Simulation summary

Calculations on BaCaS₄ (No. 13) with r2SCAN+rVV10 yield a formation energy of -1.66 eV/atom.

Calculations on TaNbCN (R3m) with optB88-vdW yield a volume of 11.1 Å3/atom.

Experimentally, TlAlO2 (R-3m) has a volume of 14.90 Å³/atom (diffraction). Calculations on TlAlO₂ (No. 194) with r²SCAN yield a volume of 12.5 Å3/atom.

With r²SCAN, we obtain for Al₂B₆N₅P₃ (No. 156) (biaxially strained by -1.5% in the (0001) plane) (remark: without LO-TO splitting) an ω_max(Γ) of 1120 1/cm.

Calculations on zincite (ZnO) (biaxially strained by -2.25% in the (10-10) plane) with AM05 yield a strain energy E_s of 7.249 meV/atom and a mean biaxial stress (tension positive) of -4.104 GPa.

Calculations on Mg₃ZnO₄ (No. 156) (biaxially strained by +0.75% in the (0001) plane) with mBEEF yield a volume of 12.0 Å3/atom.

With HISS, we obtain for La2Co2Al (Immm) a volume of 20.6 Å3/atom.

With GGA-PBEsol, we obtain for Mg₂Au₄Se₅S₃ (No. 1) a formation energy of -0.41 eV/atom.